Simulation summary

PET-OMat-S (machine-learned potential) predicts that tetragonal AlIn4As5 in I-4 has a volume of 28 Å³ per atom.
PET-OMAD-S+D3(BJ) (machine-learned potential) gives monoclinic W4Zn3CdO16 in P2 a volume of 11 Å³ per atom.
rSCAN predicts that Al2AsSb in P-4m2 has a volume of 26 Å³ per atom.
PBEsol gives Li2ZnSi in F-43m a volume of 13 Å³ per atom. As measured, Li2ZnSi (P-3m1) has a volume of 16.06 Å³/atom (diffraction).
MACE-MPA-0 (machine-learned potential) gives TaVSn in Imma a volume of 18 Å³ per atom.
r2SCAN predicts that cubic CsCdCl3 in Pm-3m has a volume of 29 Å³ per atom. When it is measured, the volume is 28.12 Å³/atom (diffraction).
TM gives tetragonal AuIrV4 in P4/mmm (remark: doubtful: the cell isn't fully relaxed) a volume of 14 Å³ per atom.
TM gives orthorhombic PdTi2 in Fmmm a volume of 16 Å³ per atom. In the lab, PdTi2 (I4/mmm) shows a volume of 16.00 Å³/atom (diffraction).
LDA predicts that orthorhombic CoLaSr in Cmcm has a volume of 28 Å³ per atom.
AM05 gives cubic AlCe3N in Pm-3m a volume of 22 Å³ per atom.
PBEsol predicts that HfGe2 in Cmcm (-1.5% biaxial strain in the (001) plane) has a volume of 17 Å³ per atom. Experimentally, unstrained HfGe2 (Cmcm) has a volume of 18.03 Å³/atom (diffraction).
HSE06 predicts that orthorhombic CuCa2O3 in Immm (+1% biaxial strain in the (100) plane) has a volume of 13 Å³ per atom. In the lab, unstrained CuCa2O3 (Immm) shows a volume of 12.56 Å³/atom (diffraction).
AM05 gives rhombohedral MgB2GeO6 in R-3 a volume of 9 Å³ per atom.
vdW-DF2 gives monoclinic HfO2 in P21/c (at 4 GPa) a volume of 12 Å³ per atom. As measured, HfO2 (P21/c) at ambient pressure has a volume of 11.53 Å³/atom (diffraction).
MACE-MPA-0 (machine-learned potential) gives cubic ZnIrScY in F-43m a volume of 19 Å³ per atom.
EAM (force field) predicts that Ta4Cu in Fmmm (remark: doubtful: it relaxed to a cell whose proportions differ from the given one's by over 8%) has a volume of 17 Å³ per atom.
rVV10 gives InBiSe2Te in Cm a volume of 30 Å³ per atom.
r²SCAN+D3(BJ) gives tetragonal InNaCs2Br5Cl in I4mm a volume of 33 Å³ per atom.
SevenNet-l3i5+D3(BJ) (machine-learned potential) predicts that trigonal Al3B3As4Sb2 in P3m1 (-0.75% biaxial strain in the (0001) plane) has a volume of 19 Å³ per atom.
r2SCAN predicts that NbB4 in P63/mmc has a volume of 9 Å³ per atom.
r2SCAN gives monoclinic MoGeO2 in C2/m (-1% biaxial strain in the (010) plane) a volume of 12 Å³ per atom.
PET-OMAD-S (machine-learned potential) gives tetragonal Al6RhTi in P4/mmm a volume of 15 Å³ per atom.
HSE06 gives rhombohedral GeSb2Se2Te2 in R-3m (+1% biaxial strain in the (10-10) plane) a volume of 27 Å³ per atom.
BEEF-vdW gives orthorhombic ZnAgSr2 in Amm2 a volume of 33 Å³ per atom.